Magnéli phase O9V5
functional: HSE
remark: the magnetic order is undecided
maximum local magnetic moment: 1.52 Bohr magnetons
magnetization: 0.58 T
energy of the lowest non-ferromagnetic order relative to the ferromagnetic state: 0.0 meV per magnetic atom

C4F12O5Sb2 in C2/c, no. 15
functional: DD-r²SCANH with spin-orbit coupling
calculated bandgap: 9.76 eV

CuAu-I-type MnPd
functional: DFT-LDA
energy of the FM state above the lowest magnetic order (collinear or noncollinear): 311 meV per magnetic atom

Hf2InNb in P4/mmm, no. 123
functional: r²SCAN
calculated bandgap: 0.00 eV

InMo2O8Rb in P-3m1, no. 164
functional: AFQMC on the volume (with the RPA's size correction)
AFQMC equilibrium volume: 18.52 A^3/atom
relative AFQMC correction to the equilibrium volume: -1.4 %
measured: volume = 18.62 Å³/atom (diffraction)

BeTe2Zn in I-42d, no. 122
functional: G0W0 with the Wannier-Mott model (from r²SCAN)
remark: with the binding by the Wannier-Mott model
calculated optical gap E_opt from G_0W_0 plus the Bethe-Salpeter equation: 3.09 eV
energy of the lowest-lying direct excitonic state at the G₀W₀+BSE level: 3.15 eV

LaMnO6Sb in P312, no. 149
functional: HSE
calculated E_g^dir: 4.41 eV

SnTi5 in P21/m, no. 11, (010)-oriented surface
functional: r²SCAN
vacuum work function: 4.26 eV